DFT results

α-cristobalite SiO₂(101) surface with 4.9 single silanols/nm², etch step (*O)SiF3 + CF4(g) → *OCF3 + SiF4(g) (CF4 breaking the last Si-O back bond; once the site has reacted with 2 HF), 1.63 nm² supercell by r2SCAN+rVV10 -> highest occupied level of the slab (before the step, relative to vacuum) -8.26 eV, lowest unoccupied level of the slab (before the step, relative to vacuum) -1.62 eV, change in the cell's outward dipole (at the transition state, from the surface before the step) 0.51 e Å
amorphous ternary oxide containing indium and gallium in a mole ratio of 1 to 1, In atom (bonded to 5 O; 3.15 Å from the defect) at an O vacancy holding two H (charge 0; as two H on metals; the missing O was bonded to 2 In and 1 Ga; nearest metals Ga at 1.9 Å, In at 2.1 Å, In at 2.2 Å, Ga at 3.6 Å and In at 3.7 Å) by DFT-r2SCAN (remark: not checked against measurements; a learned potential made the glass; with the core hole its sign may differ) -> initial-state In 1s binding-energy shift (relative to its element's mean in the defect-free film) 0.12 eV, initial-state In 1s binding-energy shift (relative to the same atom without the defect) 0.03 eV
antipolar orthorhombic (Pbca) Hf0.5Zr0.5O2 with Mn on 6.25% of the cation sites and compensating vacancies on 3.12% of the O sites, stress-free, one quasi-random Hf15Zr15Mn2O62 cell by r2SCAN+rVV10 -> effective coordination number of Mn 5.5, mean bond length of Mn 2.175 Å, effective coordination number of Hf 6.7, mean bond length of Hf 2.122 Å, effective coordination number of Zr 6.7, mean bond length of Zr 2.146 Å
wurtzite gallium nitride, Ga-site B paired with N-site F, charge 0, atom: N with 1 B at 1.61 Å and 3 Ga at 1.95 to 2.01 Å, 1.6 Å from the defect by DFT-r2SCAN -> Bader charge of N (ground state) -1.75 e, change in the Bader charge of N (from the perfect crystal) -0.14 e
Sn at the coincidence interface of Cu(111) with two sheets of graphene, one solute atom per 0.66 nm², matched at 12:13 surface cells, rotated by 16.1°, graphene strained by -1.5% and -1.5% by r2SCAN+rVV10 (remark: not checked against measurements; an idealized interface, with no sites tried inside the graphene) -> free-surface segregation energy from a substitutional site in bulk Cu (negative if bound) (solute on the Cu fracture surface) -1.53 eV
cubic boron arsenide, C interstitial by DFT-HSE06 (remark: a lower state may be missing; this method missed its lab check on levels) -> emission width at 300 K (hole capture at charge -1) 0.30 eV
clean Ru(0001), C atom (bonded to 3 H and C; C-C 1.53 Å) of intact adsorbed AlEt3, coverage 0.99 × 10¹⁴ cm⁻² by PBEsol ΔSCF on r2SCAN+rVV10 geometries (remark: not checked against measurements; partly dissociated, with a bond stretched by over 18%) -> core-level C 1s binding-energy shift (relative to C bonded to 3 H and C in gaseous AlEt3, after adding the adsorbate-free surface's work function) -0.82 eV
In vacancy with 3 added H atoms near the amorphous Al₂O₃/bixbyite In₂O₃(001) interface, depth into In₂O₃ (bixbyite) from interface 1: 3.7 Å by TASK (remark: one site in one model; shallow levels aren't counted) -> stable charge across the gap of bixbyite In2O3 0.00 e
the gas-phase reaction Mg(SiH3)Cl → MgCl + SiH3 by ωB97M(2)//PBE0-D3(BJ) (remark: not checked against measurements) -> bond dissociation enthalpy at 298 K 238.6 kJ/mol
Pca2_1 HfO₂ (011) slab in vacuum (8 cation layers), polarization along c, 1 F⁻ adsorbed on the positive surface and 1 H⁺ on the negative surface per 37 Å² cell by r2SCAN+rVV10 (remark: not checked against measurements) -> mean bond length in cation layer 7 (counted from the polarization's positive face) 2.137 Å, mean bond length in cation layer 8 (counted from the polarization's positive face) 2.080 Å
the gas-phase dissociation InMeCl → InMe + Cl by ωB97M-V//ωB97X-D3(BJ) (remark: not checked against measurements) -> bond dissociation energy at 0 K 2.77 eV
clean RuAl(110) surface, surface Ru atom (bonded to 6 Al and 4 Ru, and to Cl of the adsorbate; 0.1 Å above the adsorbate-free surface's top heavy atom; one of 4 alike) beside intact adsorbed ZrCl4, coverage 1.00 × 10¹⁴ cm⁻² by PBEsol ΔSCF on r2SCAN+rVV10 geometries (remark: its lab check passed, but had no case like this) -> core-level Ru 3d5/2 binding-energy shift (relative to the substrate's own line) -0.05 eV
2H-aluminum nitride, N-site Sb, lowest-energy configuration for each charge state by DFT-HSE06 (remark: not checked against measurements) -> transition level above the valence band top at a hydrostatic volume change of -1.5% (+1/0) 2.028 eV, transition level above the valence band top at a hydrostatic volume change of +1.5% (+1/0) 1.962 eV, transition level above the valence band top at -2% biaxial strain in the (001) plane (+1/0) 2.023 eV, transition level above the valence band top at +2% biaxial strain in the (001) plane (+1/0) 1.907 eV, transition level above the valence band top at -1% strain under uniaxial stress along [100] in the most favourable orientation (+1/0) 2.008 eV, transition level above the valence band top at +1% strain under uniaxial stress along [100] in the most favourable orientation (+1/0) 1.980 eV
regular Al-O bonding site near the all-amorphous interface of Al₂O₃ on SiO₂, 0.6 Å into the amorphous Al2O3 from interface 1, total charge 0, reaction: Al-O + H2O → Al-OH + H-O by RPBE (remark: one path at one site in one model; the bonds that change differ from those named; an end point may not be fully relaxed; more than one step, with one saddle converged; not checked against measurements) -> energy of the transition state relative to the neutral site alone and H2O in the gas 1.00 eV
bare Si(100), with buckled dimers (p(2×2)), GeH4 adsorbed, 1.18 nm² cell, gas at 10 Pa by transition-state theory on rev-vdW-DF2//r2SCAN+rVV10 (remark: this method missed its lab check on desorption) -> log10 of the equilibrium fractional coverage by the intact molecule, ignoring reactions (250 °C) -7.1
polar orthorhombic Pca21 phase of HfO₂ in which yttrium replaces 12.5% of the cations, filling consecutive cation planes normal to c one at a time, and 3.12% of the oxygen atoms are removed for charge balance, σ = 0, Hf₂₈Y₄O₆₂ simulation cell, monodomain, direction 1 = longest axis, direction 3 = +P defined from the fluorite structure by DFT (LDA) (remark: not checked against measurements; a more distorted form of the stress-free polar phase is lower) -> elastic constant C44 84 GPa, elastic constant C55 84 GPa, elastic constant C66 113 GPa
fluorinated silicate glass (SiOF) containing 7 at.% F (Si₃₆F₈O₆₈ cell), reaction Si-F + H2 → Si-H + HF of one molecule with one Si-F bond, single site chosen for low TS energy, bond length: 1.59 Å, attacked Si coordination: F 1.59 Å, O 1.60 Å, O 1.60 Å, O 1.62 Å, leaving F coordination: 1 Si by transition-state theory on r2SCAN+rVV10 (remark: not checked against measurements; the glass is a bond-switching model; may be several orders of magnitude too high; no tunnelling or back reaction) -> log10 of the rate constant in s⁻¹ (once the molecule is beside the bond, 25 °C) -34.7, log10 of the rate per bond in s⁻¹ (in equilibrium with the gas at 1 bar, 25 °C) -36.0
gaseous Mo(iPr)F5, name: pentafluoro(isopropyl)molybdenum by PBE0-D3(BJ)//ωB97X-D3(BJ) (remark: not checked against measurements) -> vertical ionization energy 10.46 eV, vertical electron affinity 2.75 eV, adiabatic electron affinity 3.28 eV, anion vertical detachment energy 3.89 eV
amorphous Si4O5N2, one HF molecule by transition-state theory on rev-vdW-DF2 on r2SCAN+rVV10 geometries (remark: not checked against measurements; a learned potential made the glass; may hold only below about 10^3 Pa; for the intact gas, which may also react with the glass; uncertain by an order of magnitude or more; a real film may be far more permeable; in some cells the gas reacts beyond the saddle, or one of the path's saddles is unconfirmed, so the barrier may be too low, or the top is approximate, as no saddle converged) -> log10 of the permeability in mol/(m s Pa) (dilute gas, 25 °C, median over 5 cells) -25.6
an intermediate of the gas-phase ligand exchange CoCl2 + BH3 → CoHCl + BH2Cl, quartet, with both the old and the new bonds by ωB97M-V//ωB97X-D3(BJ) (remark: not checked against measurements) -> enthalpy at 298 K relative to the separated reactants -107.5 kJ/mol
Bi_B in free-standing monolayer h-BN by DFT-HSE06 (remark: such sites, shapes and spins missed their lab check) -> net spin moment (charge 0) 0.0 μB, distance from the Bi atom to its nearest neighbour, N (charge 0) 2.09 Å, Bader charge of the Bi atom (charge 0) 1.60 e, net spin moment (charge -1) 1 μB, distance from the Bi atom to its nearest neighbour, N (charge -1) 2.15 Å, Bader charge of the Bi atom (charge -1) 1.04 e
gas-phase negative ion formation via e⁻ + CFI₂ → CI₂⁻ + F by PBE0-D3(BJ)//ωB97X-D3(BJ) (remark: not checked against measurements) -> thermochemical threshold energy at 0 K 2.12 eV
aqueous equilibrium [Zn(H2O)6]²⁺ + C10H12N2O8⁴⁻ ⇌ [Zn(C10H12N2O8)]²⁻ + 6 H2O, ligand, in any protonation state: ethylenediaminetetraacetate by r2SCAN-D4/SMD//B3LYP-D4 with no outer waters (remark: the same calculation in ωB97M-V/SMD missed its lab check; the method's mean absolute error on like measurements is 8.8 log units) -> log10 of the binding constant at 25 °C 44.2
a free-standing (101) film of 8 cation layers cut from polar orthorhombic (Pca21) Hf0.5Zr0.5O2, polar axis c, Hf and Zr in alternate planes, with 1 × (O replaced by 2 F) on each face per 37 Å² cell by PBEsol on r2SCAN+rVV10 geometries (remark: not checked against measurements; it may have no barrier to the lower form; only metastable) -> vacuum level at the polarization's positive face minus that at its negative face -1.69 eV
Sr₄Ti₃O₁₀ (strontium titanium oxide) in Cmce by DD-PBE0 on r2SCAN+rVV10 geometries (remark: its symmetry isn't settled) -> theoretical band gap 3.45 eV; vs experimental value: Sr4Ti3O10 (I4/mmm): band gap = 3.39 eV (film, 49.3 nm, in the basal plane, ellipsometry and reflectivity)
amorphous In-Ga-Zn oxide (In:Ga:Zn = 1:1:2), O atom (bonded to 1 In, 1 Ga and 2 Zn; 3.96 Å from the defect) at interstitial H (charge -1; as H on metal; nearest metals Ga at 1.7 Å, In at 1.9 Å, Zn at 2.7 Å, In at 3.1 Å and Zn at 3.2 Å) by HSE06 on r2SCAN geometries (remark: such values missed their lab check; a learned potential made the glass; usually not the lowest form at this charge) -> quadrupole coupling C_Q of ¹⁷O -2.72 MHz
bare Mo(110) versus amorphous SiO2 with 4.1 OH per nm², initial uptake of MoCl5 after the inhibitor bis(dimethylamino)dimethylsilane (100 Pa; a layer with a one-molecule gap in each cell wherever it stays), precursor at 10 Pa by transition-state theory on rev-vdW-DF2//r2SCAN+rVV10 (no better than guessing on published processes) (remark: this method missed its lab check on sticking probabilities; first steps on ideal surfaces, not a film's selectivity; one patch of a glass that a learned potential made; the slab has a lower form; this approach missed its lab check on selectivity; uptake on Mo(110) is rough) -> log10 of the uptake rate on Mo(110) over that on SiO2 (250 °C) 6.9
the reaction N2H4* → 2 NH2* on Ir(111) precovered with 7.8 NH per nm², 1.03 nm² cell by r2SCAN+rVV10//rev-vdW-DF2 (remark: not checked against measurements; the layer rearranges into a higher form than its reference, and a lower one may exist) -> reaction energy (each species adsorbed separately) -0.78 eV
wet-etch reaction in which aqueous F⁻ breaks the Ge-H bond of a GeH₂(SiH₃)-H cluster modeling SiGe, direct reaction in 1 M etchant without forming an adduct, 3 extra explicit solvent waters by ωB97M-V/SMD//B3LYP-D4 (remark: this method missed its lab check) -> electronic energy of the reactant complex relative to the separated reactants -19.1 kJ/mol, electronic energy of the transition state relative to the separated reactants (Ge-F forms, Ge-H breaks and H transfer) 121.0 kJ/mol, electronic energy of the product complex relative to the separated reactants 15.3 kJ/mol
reaction Al(CH3CH(CH2)CH3)(dmap)* → Al(dmap)* + CH3CH(CH2)CH3* on Al/Ni-terminated NiAl(110), dmap: 1-dimethylamino-2-propoxide by harmonic transition-state theory on r2SCAN+rVV10//rev-vdW-DF2 (remark: the same calculation in rev-vdW-DF2 missed its lab check on barriers) -> log10 of the forward rate constant in s⁻¹ (200 °C) 1.3, log10 of the forward rate constant in s⁻¹ (300 °C) 3.3, log10 of the forward rate constant in s⁻¹ (400 °C) 4.7, log10 of the backward rate constant in s⁻¹ (300 °C, per site at unit coverages) 8.9
HfO₂, tetragonal, S.G. P42/nmc, 12.5% of cation sites occupied by Ce, zero stress, one Hf₂₈Ce₄O₆₄ special quasirandom structure (SQS) by DFT-PBEsol (remark: the same calculation in r2SCAN+rVV10 missed its lab check; the tetragonal cell is distorted, and is tetragonal only on average) -> mean static permittivity (at fixed strain) 28.5, lowest principal static permittivity (at fixed strain) 25.2, middle principal static permittivity (at fixed strain) 29.6, highest principal static permittivity (at fixed strain) 30.6
non-crystalline InGaZnO₄, In atom (bonded to 5 O and 1 H; to 6 O without the defect; 2.03 Å from the defect) at an O vacancy holding two H (charge 0; as two H on metals; the missing O was bonded to 2 In, 1 Ga and 1 Zn; nearest metals Ga at 2.1 Å, In at 2.2 Å, Zn at 2.3 Å, In at 2.5 Å and Zn at 3.2 Å) by LAK on r2SCAN geometries (remark: such values missed their lab check, which had only other elements; a learned potential made the glass) -> quadrupole coupling C_Q of ¹¹⁵In 157 MHz